tetragonal TiMnFe2Ir2Al2 (P-4m2, tetragonal); PBEsol; V/N: 12.7 Å^3/atom
trigonal HfZrMoS6 (P-31c, trigonal); r²SCAN+D3(BJ) (remark: doubtful: the cells may be in different spin or electronic states, so their differences needn't come from the stated change); V/N: 21.0 Å^3/atom
Mo3Sb (Pm-3n), +1% biaxial strain in the (001) plane; r2SCAN; V/N: 16.7 Å^3/atom
TaRuGe (P-6m2); LDA; V/N: 14.8 Å^3/atom
Ti2GaC MAX phase, -1.2% [0001] uniaxial strain; PBEsol; V/N: 13.2 Å^3/atom
orthorhombic Fe13Ni (Amm2, orthorhombic), +1.5% equibiaxial strain in (100); PET-OMat-S (machine-learned potential); V/N: 10.6 Å^3/atom
monoclinic Pb2MgZnSe4 (Pm, monoclinic); PET-OMat-S (machine-learned potential); V/N: 31.8 Å^3/atom
Pd7AgCuSn3 (Imm2); PBEsol; V/N: 15.7 Å^3/atom
monoclinic Zr2Sn3Se10 (C2/m, monoclinic), +0.8% [010] uniaxial strain; rev-vdW-DF2; V/N: 26.2 Å^3/atom
rock salt ScN (Fm-3m, cubic), +0.5% equibiaxial strain in (001); PBEsol; V/N: 11.3 Å^3/atom; vs lab value: unstrained ScN (Fm-3m): volume = 11.39 Å³/atom (diffraction)
rhombohedral Mg3Hg2SeTe4 (R3m, rhombohedral); PBEsol; V/N: 32.4 Å^3/atom
tetragonal BaSrCo2O6 (P4/mmm, tetragonal), initial space group P4/mmm; PBEsol; V/N: 11.3 Å^3/atom
γ-MoC; r2SCAN; V/N: 10.4 Å^3/atom
orthorhombic Hf2MgC (Cmcm, orthorhombic); PET-OMAD-S (machine-learned potential); V/N: 17.2 Å^3/atom
Pt4In3Sn (I4/mmm); r2SCAN; V/N: 17.9 Å^3/atom
Sc2LiGa2 (P4/mbm); HISS; V/N: 19.3 Å^3/atom
tetragonal CO2 (P42/mnm, tetragonal), external pressure of 6 GPa; LDA; V/N: 9.8 Å^3/atom; vs lab value: CO2 (Pa-3) at ambient pressure: volume = 14.82 Å³/atom (150 K, diffraction)
trigonal Pb3Sn3S4Se2 (P3m1, trigonal), -1% [11-20] uniaxial strain; r2SCAN (remark: doubtful: the cells may differ in a second way, such as a distortion that only some of them made, so their differences needn't come from the stated change); V/N: 26.8 Å^3/atom
monoclinic HfTi3Se8 (C2/m, monoclinic), -0.75% equibiaxial strain in (001); GFN1-xTB (tight binding) (remark: doubtful: it relaxed to a cell whose proportions differ from the given one's by over 8%); V/N: 20.2 Å^3/atom
orthorhombic RuNi3Ge2Si2 (Amm2, orthorhombic); r2SCAN; V/N: 12.6 Å^3/atom
orthorhombic Mg2TiO4 (Imma, orthorhombic), -1.6% equibiaxial strain in (010); PBEsol; V/N: 10.5 Å^3/atom
trigonal HfNbCPb (P-3m1, trigonal); PBEsol; V/N: 16.8 Å^3/atom
tetragonal KSrBi (P4/nmm, tetragonal); AM05; V/N: 45.1 Å^3/atom
GeSi3C3Sn (P3m1), -3% uniaxial strain along [0001]; PET-MAD-S 1.6 (machine-learned potential); V/N: 13.8 Å^3/atom